Simulation summary

AgAu₂PS₄ (I222)
functional: r2SCAN with spin–orbit coupling
electronic band gap at the r2SCAN+SOC level: 1.34 eV

GeS (P4/nmm)
functional: r2SCAN with spin–orbit coupling
electronic band gap at the r2SCAN+SOC level: 0.86 eV
experiment: GeS (orthorhombic layered alpha-GeS, Pnma): band gap = 1.56 eV (300 K, optical absorption)

washing soda (Na₂CO₃·10H₂O)
functional: r2SCAN with spin–orbit coupling
electronic band gap at the r2SCAN+SOC level: 5.08 eV

CdZn₂(BO₃)₂ (P1)
functional: r2SCAN with spin–orbit coupling
electronic band gap at the r2SCAN+SOC level: 2.82 eV

C2H3KN4O4 (P21/c)
functional: r2SCAN with spin–orbit coupling
electronic band gap at the r2SCAN+SOC level: 2.39 eV

CaBiVO₅ (P1̄)
functional: r2SCAN with spin–orbit coupling
electronic band gap at the r2SCAN+SOC level: 3.06 eV

Sr2VN3 (C2/c)
functional: r2SCAN with spin–orbit coupling
electronic band gap at the r2SCAN+SOC level: 1.89 eV

RbTl₂YCl₆ (R3)
functional: r2SCAN with spin–orbit coupling
electronic band gap at the r2SCAN+SOC level: 4.33 eV

InTiPSe5 (C2/m)
functional: r2SCAN with spin–orbit coupling
electronic band gap at the r2SCAN+SOC level: 0.32 eV

K₂Tl₂S₃ (C2/m)
functional: r2SCAN with spin–orbit coupling
electronic band gap at the r2SCAN+SOC level: 0.78 eV

PtSnTe (Pca2₁)
functional: r2SCAN with spin–orbit coupling
electronic band gap at the r2SCAN+SOC level: 0.00 eV

Fr₂ThI₆ (Fm3̄m)
functional: r2SCAN with spin–orbit coupling
electronic band gap at the r2SCAN+SOC level: 3.21 eV

ZrBr₄ (C2/c)
functional: r2SCAN with spin–orbit coupling
electronic band gap at the r2SCAN+SOC level: 2.89 eV

Ba₂OS (Pmn2₁)
functional: r2SCAN with spin–orbit coupling
electronic band gap at the r2SCAN+SOC level: 2.58 eV

KHgAlF₆ (P3̄1c)
functional: r2SCAN with spin–orbit coupling
electronic band gap at the r2SCAN+SOC level: 3.68 eV

C7H8O4 (P21/c)
functional: r2SCAN with spin–orbit coupling
electronic band gap at the r2SCAN+SOC level: 4.76 eV

CaP₃ (C2/m)
functional: r2SCAN with spin–orbit coupling
electronic band gap at the r2SCAN+SOC level: 0.57 eV

Sr2CdBr6 (P-3)
functional: r2SCAN with spin–orbit coupling
electronic band gap at the r2SCAN+SOC level: 3.19 eV

LiAg₂AsSe₄ (I4̄)
functional: r2SCAN with spin–orbit coupling
electronic band gap at the r2SCAN+SOC level: 0.69 eV

NaCu₂SbCl₆ (R3̄)
functional: r2SCAN with spin–orbit coupling
electronic band gap at the r2SCAN+SOC level: 2.03 eV

C₂₀H₁₈I₂N₂O₆Pd (P1̄)
functional: r2SCAN with spin–orbit coupling
electronic band gap at the r2SCAN+SOC level: 2.01 eV

Rb₂HfI₂Cl₄ (I4/mmm)
functional: r2SCAN with spin–orbit coupling
electronic band gap at the r2SCAN+SOC level: 3.04 eV

Sr₃PbBr₈ (C222)
functional: r2SCAN with spin–orbit coupling
electronic band gap at the r2SCAN+SOC level: 3.64 eV

BaCaMgSbP (Cmc2₁)
functional: r2SCAN with spin–orbit coupling
electronic band gap at the r2SCAN+SOC level: 0.97 eV

CH₆N₆O₅ (P1̄)
functional: r2SCAN with spin–orbit coupling
electronic band gap at the r2SCAN+SOC level: 3.51 eV

AgAs₃S₅ (C2/m)
functional: r2SCAN with spin–orbit coupling
electronic band gap at the r2SCAN+SOC level: 0.46 eV

Ba₂AgSbO₆ (I4/m)
functional: r2SCAN with spin–orbit coupling
electronic band gap at the r2SCAN+SOC level: 0.97 eV

Cs3Rb2NaCl6 (C2/m)
functional: r2SCAN with spin–orbit coupling
electronic band gap at the r2SCAN+SOC level: 5.44 eV

C₁₀H₅F₅Fe (P2₁/m)
functional: r2SCAN with spin–orbit coupling
electronic band gap at the r2SCAN+SOC level: 3.20 eV

C₁₁H₂₁NO₇ (P2₁)
functional: r2SCAN with spin–orbit coupling
electronic band gap at the r2SCAN+SOC level: 4.12 eV

Nb₃O₇F (Pnma)
functional: r2SCAN with spin–orbit coupling
electronic band gap at the r2SCAN+SOC level: 2.86 eV
experiment: Nb3O7F (Cmmm): band gap = 3.39 eV (powder, UV-Vis diffuse reflectance)

KGeNbO5 (C2/c)
functional: r2SCAN with spin–orbit coupling
electronic band gap at the r2SCAN+SOC level: 3.36 eV